Calculated properties

According to r2SCAN+rVV10, the (1 1 1) facet of titania-II (space group Pbcn) has a semilocal EA of 4.84 eV and an ionisation energy I at the semilocal level of 7.90 eV. In the lab, TiO2 (phase not stated) shows an electron affinity of 4.1 eV (from conduction band minimum versus vacuum) and an ionisation energy of 7.3 eV.
At the HSE (33% exact exchange) defect energies in mass action level, SnO:Na ([Na] = 10^18.8 cm⁻³, growth temperature 500 °C, anion share 1) shows a log10 of the hole concentration in cm⁻³ of 18.68, a log₁₀(compensating charge density/cm⁻³) of 13.19, a log₁₀(solubility/cm⁻³) of 19.22 and a supersaturation expressed as a chemical potential difference of -0.103 eV.
At the r2SCAN+rVV10 level, SrPtBe (space group P213) shows a volume per atom of 20.7 Å^3/atom.
At the LDA level, germanium in the (001) face of silicon at −1.5 percent strain with the hydrogen chemical potential set to Δμ = −0.45 eV shows a specific surface energy of 0.767 J m⁻², a critical Δμ for surface clearing of -1.04 eV, an averaged surface stress of 0.716 N/m, a margin to a phase boundary of 0.26 eV and an E_segr of -0.0283 eV.
At the r²SCAN level, monoclinic K2 Lu1 O4 Y1 (space group P2/m) shows a calculated smallest valence-to-conduction band separation at the same k-point of 4.34 eV.
At the r²SCAN level, orthorhombic Ir2 Nb1 (space group Immm) shows a calculated VBM–CBM gap of 0.00 eV.
According to PBEsol, Al2O3: α-Al2O3 with 1 C, 1 Mg and 2 H added, and 2 Al removed, in charge state +2, structure f421e7 has an energy relative to the starting structure of -0.36 eV.
At the r2SCAN+rVV10 level, tetragonal La3 Sb2 Y1 (space group P-4m2) shows a volume per atom of 32.2 Å^3/atom.
According to r2SCAN+rVV10, La4C2Cl5 (space group Immm) has a net spin moment of 0.00 Bohr magnetons per atom.
At the r²SCAN level, orthorhombic As1 P1 Rh6 Si1 (space group Imm2) shows a formation energy per atom of -0.71 eV/atom.
At the r²SCAN level, trigonal Al1 Ba1 Ge1 H1 (space group P3m1) shows a calculated smallest valence-to-conduction band separation at the same k-point of 1.42 eV.
At the r2SCAN+rVV10 level, the (110) surface of WTc6Pt (space group Fm-3m) shows a surface energy γ of 3.16 J m⁻².
At the PBEsol level, orthorhombic disodium molybdate (space group Pnma) shows a crystallographic density D_x of 3.16 g/cc. In experiments on Na2MoO4 (cubic, H1_1 type, Fd-3m), the density is 3.6 g/cm³.
According to r2SCAN+rVV10, trigonal Cd2 F2 S1 (space group P-3m1) has a net spin moment of 0.00 Bohr magnetons per atom.
At the r²SCAN level, orthorhombic Al2 B2 Cr1 Mo1 (space group Amm2) shows a net spin moment of 0.00 Bohr magnetons per atom.
At the r²SCAN level, rhombohedral Al3 Cs2 F12 Li1 (space group R-3m) shows a net spin moment of 0.00 Bohr magnetons per atom.
According to r2SCAN+rVV10, monoclinic Ag3 Au4 Pt2 (space group C2/m) has a formation energy per atom of -0.03 eV/atom.
At the r²SCAN level, rhombohedral Ca2 Li2 O3 (space group R-3m) shows an electronic contribution to the dielectric constant from r2SCAN of 3.26.
According to r2SCAN+rVV10, the (0001) facet of rhombohedral Al2 Ba3 H4 Si2 (space group R-3m) has a surface energy γ of 0.43 J m⁻².
According to r2SCAN+rVV10, tetragonal As1 La1 Rh1 (space group P4/nmm) has a volume per atom of 21.4 Å^3/atom. In the lab, As1 La1 Rh1 (I41md) shows a volume of 21.84 Å³/atom (diffraction).
According to an optimally tuned hybrid (PBE-based, with a spin-orbit correction), trigonal Bi2 Ca3 Cl12 (space group P312) has a calculated E_g^dir − E_g (optimally tuned hybrid) of 0.08 eV.
According to RPBE with the computational hydrogen electrode, a slab of rhodium on iridium on ruthenium (0001) subjected to +2 percent strain has an overpotential for ORR of 1.22 V and a η_HER of 0.33 V.
According to DD-r2SCANH with spin-orbit coupling, SnGeO3 (space group R-3) has a calculated VBM–CBM gap of 3.54 eV.
According to PET-MAD, the (1 0 -1) facet of monoclinic As2 Nb2 Rh1 Tc1 (space group P21/m) has a MLIP molecular adsorption energy of N2 (MLIP-relaxed structures) of -0.95 eV.